Simulation summary

[TM] InLuOSe2 (space group P4/nmm): calculated bandgap energy = 0.83 eV
[HSE] SiGe4 (space group R-3m): calculated bandgap energy = 0.98 eV; vs expt.: Ge0.8Si0.2 (alloy, Fd-3m): band gap 0.86 eV (single crystal)
[evGW0@r2SCAN] VBa3N3 (space group Cmcm): calculated bandgap energy = 0.28 eV
[r²SCAN] GaSn4S8 (space group F-43m): calculated bandgap energy = 0.00 eV
[r2SCAN+rVV10] NbZrC (space group P-3m1): calculated bandgap energy = 0.00 eV
[GGA-PBEsol] TiPbTeO6 (space group P-6c2): calculated bandgap energy = 1.39 eV
[r²SCAN] NiRhTe (space group F-43m): calculated bandgap energy = 0.00 eV
[HSE06+D3(BJ)] C7H6N4S (space group P-1): calculated bandgap energy = 2.89 eV
[HISS] bcc vanadium, +0.75% strain applied along the [111] axis: calculated bandgap energy = 0.00 eV; vs expt.: unstrained V (Im-3m): band gap 0 eV (a metal, no gap)
[HISS] Ni2PtCo3 (space group P3m1): calculated bandgap energy = 0.00 eV
[LDA] SnSSe (space group Ima2), Ima2 order with 71% unlike pairs: calculated bandgap energy = 1.44 eV; vs expt.: SnSSe (alloy, P-3m1): band gap 1.59 eV (nanostructure, diffuse reflectance)
[HSE] HgCd3S3Te (space group P3m1): calculated bandgap energy = 0.26 eV